Task: estimate the MACE-MPA-0 (machine-learned potential) result for rhombohedral InGaAl2O6 (R3) ((0001) biaxial strain, ε = +1%).
Answer: volume 10.1 A^3/atom

Q: What does MACE-MPA-0 (machine-learned potential) give for Sc3In3AlN7 (Cm) (+2% biaxial strain in the (001) plane)?
A: The volume is 12.1 A^3/atom.

Task: estimate the MACE-MPA-0 (machine-learned potential) result for full-Heusler LiPd2Ge.
Answer: volume 14.2 A^3/atom

Q: What does PET-MAD-S 1.6 (machine-learned potential) give for spinel CdIn2O4 (Fd-3m) (+1.6% biaxial strain in the (001) plane)?
A: The volume is 14.0 A^3/atom.
Experimentally, unstrained CdIn2O4 (Fd-3m) has a volume of 13.75 Å³/atom (diffraction).

Task: estimate the MACE-MPA-0 (machine-learned potential) result for KAsO2 (Pbcm).
Answer: volume 19.5 A^3/atom
In experiments on it, the volume is 18.03 Å³/atom (diffraction).

Q: What does GGA-PBEsol give for hexagonal Zr4InAlN2 (P-6m2) ((0001) biaxial strain, ε = -2%)?
A: The volume is 16.2 A^3/atom.

Q: What does CHGNet 0.3.0 (machine-learned potential) give for corundum-type Ti2O3 (R-3c)?
A: The volume is 10.6 A^3/atom.
Measurements on it find a volume of 10.44 Å³/atom (diffraction).

Q: What does DFT-LDA give for hexagonal La2Sc2Si3 (P-6m2)?
A: The volume is 27.5 A^3/atom.

Q: What does GGA-PBE give for Sm2Ni3Si5 (Ibam)?
A: The volume is 15.5 A^3/atom.

Q: What does GGA-PBE give for monoclinic TlTi5Se8 (C2/m) (at 3 gigapascals)?
A: The volume is 20.5 A^3/atom.
Experiment gives TlTi5Se8 (C2/m) at ambient pressure a volume of 21.22 Å³/atom (diffraction).

Q: What does CHGNet 0.3.0 (machine-learned potential) give for tetragonal CuLaScO4 (I4mm)?
A: The volume is 12.4 A^3/atom.

Q: What does DFT-LDA give for bütschliite K2CaC2O6 ((0001) biaxial strain, ε = +3%)?
A: The volume is 13.0 A^3/atom.
Experimentally, unstrained K2CaC2O6 (R-3m) has a volume of 13.83 Å³/atom (diffraction).

Q: What does GGA-PBEsol give for CsCl-type TlBr (Pm-3m)?
A: The volume is 29.8 A^3/atom.
Experimentally, it has a volume of 31.52 Å³/atom (diffraction).

Q: What does DFT-LDA give for cubic Y3TlP4 (Pm-3m)?
A: The volume is 21.8 A^3/atom.

Q: What does PET-MAD-S 1.6+D3(BJ) (machine-learned potential) give for monoclinic TaSbSe5 (Pm) (at 1 gigapascals)?
A: The volume is 29.4 A^3/atom.

Task: estimate the r²SCAN result for tetragonal Pb2AlTaO6 (P4/mmm).
Answer: volume 12.1 A^3/atom